Experiment gives MnSnO3 (R-3) a volume of 12.02 Å³/atom (diffraction). Within r²SCAN+U, at 300 K with vibrations, ilmenite-type MnSnO3 (R-3) is found to have a V(300 K) from r2SCAN+U including phonons of 12.22 Å3/atom.